First-principles data

[GGA-PBEsol] Pb2 S1 Se1 [R3̄m], (0001) biaxial strain, ε = +3%: calculated band gap = 0.00 eV; vs experimental value: unstrained PbS0.5Se0.5 (alloy, Fm-3m): band gap 0.33 eV (300 K)
[GGA-PBEsol] CuAu-ordered Ga₂PAs, ε_[001] = +1%, uniaxial: volume = 21.4 Å³ per atom
[GGA-PBE] Ba3 O7 Zr2 [I4/mmm]: shear modulus (Hill average) = 65.52 GPa, Young's modulus (Hill average) = 166.1 GPa, elastic constant C11 = 236.3 GPa, elastic constant C12 = 61.39 GPa, elastic constant C13 = 68.48 GPa
[GGA-PBEsol] Fe [Fm3̄m] (remark: doubtful): elastic constant C44 = 275.6 GPa, Poisson's ratio (Hill average) = 0.244, longitudinal speed of sound in a polycrystal = 7.823 km/s, transverse speed of sound in a polycrystal = 4.550 km/s, elastic Debye temperature = 701.1 K; vs experimental value: Fe (Im-3m): longitudinal speed of sound 5.85 km/s (polycrystal, 293 K); Fe (bcc, Im-3m): Poisson's ratio 0.293; Fe (phase not stated): transverse speed of sound 3240 m/s (polycrystal, 293 K, isotropic, unbounded solid), Debye temperature 453 K (calorimetric, average over temperature range)